Computed values

Calculations on CdZnSSe in Pmm2, #25 (under uniaxial strain of +1.2% in the [010] direction) with r²SCAN yield an effective mass of electrons of 0.14 mₑ.

With DFT-LDA, we obtain for RbLiMgF4 in P4/mmm, #123 (P = 8 GPa) a harmonic mean of the directional hole effective masses of 2.132 mₑ.

In the lab, BeCl2 (Ibam) shows a volume of 22.58 Å³/atom (diffraction). With r²SCAN+D3(BJ), we obtain for beryllium chloride in Fm-3m, #225 a volume per atom of 17.6 Å^3/atom.

With rev-vdW-DF2, we obtain for PtTe in R-3m (-3.6% biaxial strain in the (10-10) plane, other dimensions held) an average DOS within approximately ±0.2 eV of the Fermi level of 0.481 states/eV per atom, an average band velocity magnitude at EF of 8.494 10⁵ m/s, an E_strained − E_unstrained of 32.53 meV/atom and an average in-plane stress (tensile positive) of -6.984 GPa.

Calculations on Co3Pd in P-3m1 (+3% uniaxial strain along [0001]) with MEAM (force field) yield an E_strained − E_unstrained of 9.167 meV/atom and an axial stress under uniaxial loading (tensile positive) of 7.982 GPa.

With WC, we obtain for HfZrMo2N4 in Pmm2, #25 (remark: doubtful: it includes the strain energy of another functional's geometry) an E_f of -1.18 eV atom⁻¹.

With PW91, we obtain for WMoO6 in P21 (-0.75% uniaxial strain along [010]) a harmonic mean of the directional hole effective masses of 1.711 mₑ.

Calculations on MgCoTe2 in P-4m2, #115 with MACE-MPA-0 (machine-learned potential) (remark: not the ground state) yield a lowest Γ-point phonon frequency excluding acoustic modes (imaginary reported as negative) of 66.26 cm^-1.